Calculated properties

With PBE+D3(BJ), we obtain for a two-dimensional structure of BiSbTe3 (C2/m) (1L) an electron affinity (EA) of 4.2 eV. Calculations on a two-dimensional structure of 1T-hafnium disulphide (P-3m1) (4L) with DFT (LDA) yield a cleaving energy of 0.3 J/m^2. Calculations on bismuth selenide (Bi3Se4) (R-3m) with PBE+D3(BJ) yield a ΔEf of -0.3 eV per atom. As measured, Bi3Se4 (R-3m) has a formation enthalpy of -0.3028 eV/atom (powder, 298 K, EMF of concentration cells). Calculations on a (0 0 1)-oriented surface of Cu-Al compound Cu3Al2 (C2/m) (12.9 Å thick) with DFT-PBE yield an average distance from each atom to its closest neighbor of 2.527 angstrom, a z_max − z_min of the slab's atomic positions of 11.52 angstrom and a shortest interatomic distance of 2.471 angstrom. With DFT-PBEsol, we obtain for a (11-20)-oriented surface of CdSnP2 (cadmium tin diphosphide) (P3m1) (4.2 Å thick) an electron affinity (EA) of 4.0 eV. Measurements on CdSnP2 (chalcopyrite, I-42d) find an electron affinity of 4.41 eV. With DFT-r2SCAN, we obtain for zinc-blende SiGe a GH of 64.39 GPa, a Hill Young's modulus EH of 154.2 GPa, an elastic modulus C11 of 150.0 GPa, an elastic modulus C12 of 52.37 GPa, an elastic modulus C44 of 77.48 GPa and a Hill-averaged Poisson ratio of 0.197. With PET-MAD-S 1.6 (machine-learned potential), we obtain for the cesium hexaiodostannate(IV) double perovskite (1 1 1) surface (13.9 Å thick) a surface energy γ of 0.1 J/m^2. Calculations on a (11-20)-oriented surface of CaCN2 (calcium carbodiimide) (R-3m) (7.4 Å thick) with LAK yield an electron affinity (EA) of 1.5 eV. With DFT-PBE, we obtain for the 1T-platinum ditelluride (11-20) surface (10.1 Å thick) a N(E) within ~0.2 eV of EF of 0.447 states/eV per atom. Calculations on a (0 1 0)-oriented surface of TiSi (titanium monosilicide) (Cmmm) (4.1 Å thick) with DFT-r2SCAN yield a WF of 3.6 eV. Calculations on the (010) surface of InGaAl2P4 (Cm) (3.9 Å film) with HSE06@PBE yield an electron affinity (EA) of 3.5 eV. With DFT-PBEsol, we obtain for substitutional Fe on the Ga site in wurtzite gallium(III) arsenide (doped with 25% iron) (remark: doubtful) a net μ_spin per cell of 3.021 μ_B. With rev-vdW-DF2, we obtain for a two-dimensional structure of BiSbSe3 (R3m) (2L) a computed smallest valence-to-conduction band gap at the same k-point of 0.422 eV. With DFT-PBE, we obtain for a neutral B vacancy in wurtzite boron nitride ((0001)-oriented, in-plane biaxial strain of +2.4%, supercell size 48 atoms) a net μ_spin per cell of 3 μ_B and a largest atomic spin magnetic moment of 0.435 μ_B. With DFT-PBEsol, we obtain for substitutional N on the O site (site 5 of 5) in SiO2 (silicon dioxide) (C2) (doped with 12.5% nitrogen) a net μ_spin per cell of 1 μ_B and a largest atomic spin magnetic moment of 0.505 μ_B. With DFT-r2SCAN, we obtain for As substituting for Ge in Pt2GeSi (Pmc21) (1 in 8) (remark: doubtful: it includes the strain energy of another functional's geometry) a substitutional energy of 0.8 eV.